Simulation summary

When Sm2O3 (C2/m) is calculated with B3LYP (remark: 4f levels left out), the calculated lowest direct bandgap is 5.74 eV. When Sm2O3 (B-form, C2/m) is measured, the optical gap is 5.04 eV (film, 298 K, UV absorption edge).
When Sr(NO3)2 (Pa-3) is calculated with PBE0, the calculated lowest direct bandgap is 6.77 eV.
When SmScO3 (Pnma) (on the r2SCAN structure) is calculated with LC-ωPBE (remark: 4f levels left out), the calculated lowest direct bandgap is 11.81 eV. As measured, SmScO3 (Pnma) has a band gap of 5.55 eV (film, ellipsometry).
We ran DFT (r2SCAN) on SnF4 (I4/mmm) and found that its calculated lowest direct bandgap is 4.43 eV.
We ran DFT-PBEsol on CsYTe3O8 (R-3) and found that its calculated lowest direct bandgap is 3.35 eV.